DFT results

| compound | symmetry | system | functional | calculated minimum vertical band gap [eV] | expt. |
|---|---|---|---|---|---|
| germanium(IV) oxide | No. 62 | - | GW (G0W0 from r2SCAN) | 5.779 | GeO2 (rutile, P42/mnm): band gap 4.68 eV |
| alpha-cristobalite SiO2 | P41212 | (101) surface, 12.3 Å film | HISS | 8.642 | bulk SiO2 (P42/mnm): optical gap 8.75 eV (single crystal, 290 K, optical absorption threshold) |
| CdCl2-type cadmium dibromide | - | 2D sheet, 3L | HSE06@PBE | 4.076 | bulk CdBr2 (R-3m): band gap 4.5 eV |
| germanium(II) telluride | No. 19 | 2D sheet, 2L | LDA | 0.970 | - |
| strontium phosphide SrP$_2$ | No. 14 | - | sX-LDA | 1.103 | smallest direct gap 1.5 eV (UV-vis spectroscopy) |
| rubidium thallium iodide RbTlI$_2$ | No. 166 | - | HSE06 | 3.889 | - |
| BaHAt(100) surface | No. 129 | 7.1 Å slab | HSE06 | 3.729 | - |
| Sr$_2$SbBr(11$\bar{2}$0) surface | No. 166 | 11.9 Å slab | r2SCAN | 1.050 | - |
| silver bromide AgBr$_3$ | No. 166 | (11$\bar{2}$0) face, 12.5 Å slab | HSE06 | 1.463 | - |
| cesium tetrafluoroarsenite(100) surface | No. 5 | 19.0 Å slab | HSE06 | 6.320 | - |
| LuH$_2$Br | No. 166 | - | r2SCAN+D3(BJ) | 2.184 | - |
| Ba$_2$Zn$_2$PAsO(010) surface | No. 8 | 8.1 Å slab | HSE06 | 1.674 | - |
| Rb$_2$In$_2$As$_2$O(010) surface | No. 12 | 10.7 Å slab | HSEsol | 1.342 | - |
| Hg2ZnTe3 | I-4m2 | (100) surface, 11.2 Å film | HSE06 | 1.322 | - |
| Li$_2$TlAsI$_6$ | - | thin film exposing the (11$\bar{2}$0) face, with a thickness of about 11 Å, orientation given in the ordered crystal's own axes | TM | 1.722 | - |
| ordered GaTe$_{0.5}$Se$_{0.5}$ | No. 12 | 2D sheet, 1-layer | HSE06+D3(BJ) | 2.396 | GaTe0.5Se0.5 (alloy, monoclinic, C2/m): band gap 1.8 eV (nanostructure, photoluminescence) |